DFT results

ordered Hg0.5Zn0.5Te (I-42d)
functional: r²SCAN+rVV10
rms displacement of Hg along c at 298 K: 0.178 Å
rms thermal displacement of Hg atoms normal to the c axis at 298 K: 0.170 Å
rms displacement of Zn along c at 298 K: 0.136 Å
rms thermal displacement of Zn atoms normal to the c axis at 298 K: 0.138 Å
rms displacement of Te along c at 298 K: 0.125 Å
rms thermal displacement of Te atoms normal to the c axis at 298 K: 0.124 Å

MgScAlO4 (R3m)
functional: r2SCAN
electronic contribution to the dielectric constant: 3.41
ε_ion: 8.57
refraction index: 1.85
optical birefringence: 0.104
optical reflectivity at photon energies below Eg: 0.089
electronic part of the polarisability (αel): 8.01 Å³ per formula unit
lab value: MgScAlO4 (YbFe2O4 type, R-3m): refractive index 1.8409 (single crystal, at 589 nm, in the basal plane, variable angle spectroscopic ellipsometry)

Zn2Ta2O7 (C2/m), mobile electrons
functional: HSE06 + spin-orbit coupling
(PF/τ)_max (300 K): 5.3 ×10¹⁰ W/(m K² s)
(PF/τ)_max (600 K): 13 ×10¹⁰ W/(m K² s)
(PF/τ)_max (900 K): 19 ×10¹⁰ W/(m K² s)

Ta2Ir2GaSb (I-42d), calculated at 300 K
functional: r2SCAN
cutoff frequency for 50% of the phonon heat transport in 100 nm grains: 89 cm⁻¹
cutoff frequency for 90% of the phonon heat transport in 100 nm grains: 149 cm⁻¹